PBE run on TiSiC₂ [R3m], substitutional nitrogen on the carbon site (N_C) (next to 1 Si and 3 Ti), 6.25% N substitution (remark: doubtful) finished: net spin magnetic moment per cell = 0.424 μB, maximum spin magnetic moment on a single atom = 0.051 μB
r2SCAN+D3(BJ) run on ordered SnSe₁.₂₅S₀.₇₅ [Cm] (remark: doubtful) finished: electron effective mass m* = 0.45 m_0
PBEsol run on Hf₂ZrMoO₈ [Amm2] finished: maximum spin magnetic moment on a single atom = 1.657 μB
PBE run on (101) NiIn₂ surface [I4/mcm], slab thickness = 4.2 Å (remark: doubtful) finished: density of states within about 0.2 eV of the Fermi energy = 0.833 states/eV per atom
PBE run on WMoSe4 [C2/m], Bi substituting for Mo, 1 in 4 (remark: doubtful: it includes the strain energy of another functional's geometry) finished: substitution energy E_sub = 5.29 eV
PBE+D3(BJ) run on GaTeCl [Pnnm], 2D slab, 2-layer finished: electron effective mass m* = 0.33 m_0
r2SCAN run on Zn4TeSe3 [R3m], neutral Se vacancy (site 2 of 3), 32-atom cell, from the pure elements (remark: doubtful: it includes the strain energy of another functional's geometry) finished: E_form = 3.85 eV
LDA run on ordered Zn₀.₂₅Cd₀.₇₅S [P-43m], neutral sulfur vacancy (V_S), relative to the pure elements, supercell of 32 atoms (remark: doubtful: it includes the strain energy of another functional's geometry) finished: E_form = 3.28 eV
r2SCAN run on (0001) hcp Fe surface [P6₃/mmc], slab thickness = 9.6 Å (remark: doubtful) finished: vacuum work function = 5.23 eV; vs expt.: Fe (Im-3m): work function = 4.63 eV (photoelectric threshold)
WC run on CuAu-type CuInSe₂, substitutional zinc on the indium site (Zn_In), site fraction 1/8 (remark: doubtful: it includes the strain energy of another functional's geometry) finished: substitution energy E_sub = 0.09 eV
PBEsol run on ordered Ge₁.₅Si₁.₅N₄ [Pm], substitutional carbon on the nitrogen site (C_N) (site 1 of 8), 6.25% C substitution finished: unit-cell parameter a = 7.924 Å, cell length b = 3.003 Å, lattice parameter c = 7.950 Å, mean dopant-site bond length (CN = 3) = 1.846 Å, atomic volume change ΔΩ/Ω0 = 1.387 %
PBEsol run on ZrTi₂ [P6/mmm] finished: unit-cell parameter a = 4.653 Å, lattice parameter c = 2.975 Å, density = 5.567 g/cc, ⟨dNN⟩ = 2.782 Å, minimum atomic pair distance r_min = 2.686 Å
PBEsol run on NiAs-type CrTe [P63/mmc] finished: net magnetic moment μ = 1.76 μ_B/atom; vs expt.: saturation moment per atom = 1.25 μB
HSE06@PBE run on epsilon-MoO₃, substitutional nitrogen on the oxygen site (N_O) (2-fold site), 8.33% N substitution finished: calculated energy separation between the highest filled and lowest empty states = 1.710 eV, net spin magnetic moment per cell = 1 μB, maximum spin magnetic moment on a single atom = 0.277 μB
PBE+D3(BJ) run on GeS₂ [P4₂/nmc], 2D slab, 1-layer slab finished: cleavage energy = 0.31 J/m^2
PBE run on CuAl2-type Ta₂Ni [I4/mcm], substitutional cobalt on the nickel site (Co_Ni), 25% Co substitution finished: density of states within about 0.4 eV of the Fermi energy = 0.929 states/eV per atom
PBEsol run on ZnSnCTe [R3m] finished: unit-cell parameter a = 3.772 Å, lattice parameter c = 20.85 Å, density = 6.276 g/cc, ⟨dNN⟩ = 2.308 Å, minimum atomic pair distance r_min = 2.104 Å
r2SCAN run on ordered PtGe₀.₅Si₀.₅, film with its surfaces parallel to the (100) planes, t_film ≈ 8 Å, surface ∥ parent {110}_tet, Ta replacing the outermost Ge finished: density of states within about 0.2 eV of the Fermi energy = 0.358 states/eV per atom
PBE run on Cs₂NbF₆ [P-3m1] finished: unit-cell parameter a = 6.447 Å, lattice parameter c = 5.150 Å; vs expt.: a = 6.366, c = 5.001 Å (293 K, diffraction)
PBE run on CsRbTeBr6 [F-43m], neutral Te vacancy, 36-atom cell finished: mean radial displacement of the defect's first coordination shell (positive outward) = -0.357 Å, largest host-atom relaxation distance = 3.164 Å
PBE run on (010) TiTaSi₄ surface [Amm2], slab thickness = 7.1 Å finished: surface energy = 1.75 J/m^2
MACE-MPA-0 (machine-learned potential) run on Na2Li2B2O5 [P1] finished: bulk elastic modulus = 56 GPa
PET-OMat-S (machine-learned potential) run on delta-WN [P-6m2], (11-20) surface, 10.0 Å film finished: surface energy = 1.75 J/m^2
PBE run on LaPd2Zn [P63/mmc], (10-10) surface, 7.6 Å film finished: vacuum work function = 3.14 eV
LDA (VWN) run on (111) L12 MnPt₃ surface [Pm-3m], slab thickness = 6.8 Å finished: density of states within about 0.2 eV of the Fermi energy = 1.167 states/eV per atom, spin polarisation near the Fermi level = 1.37 %, maximum spin magnetic moment on a single atom = 3.967 μB
PBEsol run on Ti₄AgCu [P4/mmm] finished: volume per atom = 15.7 A^3/atom
rev-vdW-DF2 run on Ge₂SbGaTe₅ [P3m1], substitutional bismuth on the antimony site (Bi_Sb), site fraction 1/4 finished: substitution energy E_sub = -0.17 eV
PBEsol run on ordered Mo₀.₂₅W₀.₇₅Te₂, 2D slab finished: formation energy from the elements = -0.11 eV atom⁻¹
r2SCAN run on MgYAg [P31m] finished: density of states within about 0.4 eV of the Fermi energy = 0.797 states/eV per atom
LDA run on (010) AgTlSe surface [Pnma], slab thickness = 9.2 Å finished: E_vac − E_CBM = 3.96 eV
PBE run on (100) ordered GaP₀.₅As₀.₅ surface [Pmn2₁], slab thickness = 5.9 Å finished: ionization energy = 5.47 eV
r2SCAN+rVV10 run on SnPtS₄ [P2/m], 2D slab, 2-layer finished: E_vac − E_CBM = 4.97 eV